First-principles data

* indium scandium zinc oxide (InScZnO4) [R3m]: LAK volume 13.0 A^3/atom
* lead silicide (PbSi9) [I-4]: r2SCAN volume 21.6 A^3/atom
* Fe-Ni-Ga-Al compound FeNi3GaAl3 [P4mm]: PBE volume 12.1 A^3/atom
* NbO2 [I41/amd]: WC volume 11.7 A^3/atom; vs experiment: NbO2 (I41/a): volume 11.59 Å³/atom (diffraction)
* barium strontium niobium oxide (BaSrNb2O6) [P4/mmm]: SevenNet-0 (machine-learned potential) volume 14.0 A^3/atom
* copper indium gallium telluride (Cu2InGaTe4) [I-4]: PBE volume 29.8 A^3/atom
* tantalum chromium carbide (Ta2CrC2) [R-3m], spins alternating (0001) planes: PBEsol volume 11.6 A^3/atom
* Ga3AsP2O12 [C2], +1.6% biaxial strain in the (001) plane: PBEsol volume 13.6 A^3/atom
* hafnium titanium nitride (HfTiN2) [C2], -1.2% biaxial strain in the (001) plane: PBEsol volume 10.3 A^3/atom
* CGe2Pb9 [P3m1]: PET-MAD-S 1.6 (machine-learned potential) volume 34.4 A^3/atom
* ZnSnPAs [I212121]: PBE volume 24.7 A^3/atom
* lead cadmium telluride (Pb3CdTe4) [I4/mmm]: LDA volume 30.7 A^3/atom
* Mg-Sc compound MgSc7 [P-6m2]: LDA volume 22.3 A^3/atom
* Ge2HfN8Si3 [C2], -2% biaxial strain in the (001) plane: PBEsol volume 10.6 A^3/atom
* tantalum niobium phosphide (TaNbP2) [Pmm2], -1% biaxial strain in the (010) plane: r2SCAN volume 15.7 A^3/atom
* lead hafnium niobium oxide (Pb3HfNb2O9) [Cmmm]: PBEsol volume 13.4 A^3/atom
* 2H-CuInO2 [P63/mmc]: LDA volume 13.4 A^3/atom; vs experiment: CuInO2 (R-3m): volume 13.60 Å³/atom (diffraction)
* Au2BiScO4 [P-3m1], -0.75% biaxial strain in the (0001) plane: SevenNet-l3i5 (machine-learned potential) volume 16.2 A^3/atom
* cadmium zinc selenide (CdZn2Se3) [P63mc]: PBEsol volume 24.2 A^3/atom
* Sn3CGe2 [I-4m2]: PBE volume 25.0 A^3/atom
* K2AlBZrO6 [R3m]: RPBE volume 15.4 A^3/atom
* tungsten mononitride [P63/mmc], +1.5% uniaxial strain along [1-100]: PBE volume 10.3 A^3/atom; vs experiment: unstrained WN (P-6m2): volume 10.23 Å³/atom (diffraction)
* cobalt nickel silicide (CoNiSi4) [I41/amd], +1.6% uniaxial strain along [110]: GFN1-xTB (tight binding) volume 14.2 A^3/atom
* InBNP [P3m1], -0.8% biaxial strain in the (0001) plane: PET-MAD-S 1.6+D3(BJ) (machine-learned potential) volume 13.5 A^3/atom